{"compound": "orthorhombic BaBr2", "space_group": "Pnma", "method": "r2SCAN+D4", "unit cell dimension a [Å]": 8.277, "cell parameter along the b axis [Å]": 4.965, "unit cell dimension c [Å]": 9.949, "measured": "a = 8.276, b = 4.956, c = 9.919 Å (diffraction, on the paper's own axes)"}
{"compound": "orthorhombic cadmium antimonide (CdSb)", "space_group": "Pbca, orthorhombic", "method": "DFT-PBEsol", "unit cell dimension a [Å]": 6.440, "cell parameter along the b axis [Å]": 8.247, "unit cell dimension c [Å]": 8.547, "measured": "a = 6.47 Å (300 K, on the paper's own axes)"}
{"compound": "tetragonal SrC2", "space_group": "I4/mmm", "method": "BLYP", "computed smallest direct gap [eV]": 2.73}
{"compound": "ScSI", "space_group": "Pmmn", "system": "on the r2SCAN+rVV10 structure", "method": "r2SCANh", "computed E_gap [eV]": 2.6}
{"compound": "monoclinic strontium magnesium fluoride (SrMgF4)", "space_group": "P21, monoclinic", "method": "vdW-DF-cx", "computed E_gap [eV]": 6.9}
{"compound": "hexagonal close-packed technetium", "method": "MS2", "longitudinal acoustic velocity (vL) [km s⁻¹]": 6.63, "vT [km s⁻¹]": 3.43, "Debye temperature [K]": 472, "measured": "longitudinal speed of sound 6220 m/s, or 6.22 km/s (hcp, polycrystal, 298 K), transverse speed of sound 3270 m/s (hcp, polycrystal, 298 K), Debye temperature 422 K (298 K)"}
{"compound": "cuprostibite (dicopper antimonide)", "method": "r2SCAN0", "formation energy [eV/atom]": 0.0, "measured": "formation enthalpy -11.7 kJ/mol (298 K)"}
{"compound": "orthorhombic tetrapotassium hexaniobate (K4Nb6O17)", "space_group": "Pna21, orthorhombic", "method": "DFT-PBE", "computed smallest direct gap [eV]": 2.83, "measured": "band gap 3.4 eV (layered structure)"}
{"compound": "zinc aluminate spinel", "method": "revPBE", "ε(0)": 10, "measured": "static permittivity 8.5 (spinel, ceramic, at microwave frequency)"}
{"compound": "orthorhombic Gd211 (BaGd2CuO5)", "space_group": "Pnma, orthorhombic", "method": "BLYP", "unit cell dimension a [Å]": 12.498, "cell parameter along the b axis [Å]": 5.825, "unit cell dimension c [Å]": 7.475, "measured": "a = 12.321, b = 5.724, c = 7.226 Å (diffraction, on the paper's own axes)"}
{"compound": "trigonal TlAgSe2", "space_group": "P-31m, trigonal", "method": "r2SCAN+rVV10", "atomic volume [Å^3/atom]": 28, "measured": "volume 28.01 Å³/atom (diffraction)"}
{"compound": "LaOBr", "space_group": "P4/nmm", "method": "DFT (LDA)", "unit cell dimension a [Å]": 4.083, "unit cell dimension c [Å]": 7.190, "measured": "a = 4.145, c = 7.359 Å (PbFCl type)"}
{"compound": "B19 TiPd", "space_group": "Pmma", "method": "optB88-vdW", "formation energy [eV/atom]": -0.6}
{"compound": "Eu", "space_group": "Im-3m", "method": "AM05", "unit cell dimension a [Å]": 4.267}
{"compound": "rhombohedral CsGeCl3", "space_group": "R3m", "method": "vdW-DF-cx", "atomic volume [Å^3/atom]": 31}
{"compound": "tetragonal erbium orthovanadate (ErVO4)", "space_group": "I41/amd, tetragonal", "method": "DFT-PBEsol", "remark": "4f levels left out", "computed smallest direct gap [eV]": 2.92}
{"compound": "orthorhombic barium manganese fluoride (BaMnF4)", "space_group": "Cmc21, orthorhombic", "method": "optB86b-vdW, Reuss's bound, as under hydrostatic pressure", "bulk modulus K [GPa]": 50}
{"compound": "marcasite-type osmium diantimonide", "method": "DFT-r2SCAN", "atomic volume [Å^3/atom]": 22, "measured": "volume 20.95 Å³/atom (diffraction)"}
{"compound": "CaSi2B2O8", "space_group": "Pnma", "method": "revPBE", "ε(0)": 8, "measured": "static permittivity 6.74 (by parallel-plate capacitance, on a single crystal)"}
{"compound": "rock-salt lanthanum monosulfide", "space_group": "Fm-3m, cubic", "method": "BEEF-vdW, with its ensemble's spread", "formation energy [eV/atom]": -2.2, "measured": "formation enthalpy -2.363 eV/atom (298 K)"}
{"compound": "Y3Al5O12 garnet", "method": "r2SCAN0", "ε∞": 3.17, "measured": "electronic permittivity 3.5 (garnet)"}
{"compound": "monoclinic nickel thiophosphate (NiPS3)", "space_group": "C2/m, monoclinic", "method": "vdW-DF-cx", "remark": "in its own antiferromagnetic order", "magnetic moment per atom [Bohr magnetons per atom]": 0.0}
{"compound": "FeB-type manganese monoboride", "space_group": "Pnma, orthorhombic", "method": "DFT (LDA)", "formation energy [eV/atom]": -0.5, "measured": "formation enthalpy -75.3 kJ/mol (298 K)"}
{"compound": "full-Heusler Pd2HfGa", "method": "rVV10", "atomic volume [Å^3/atom]": 17}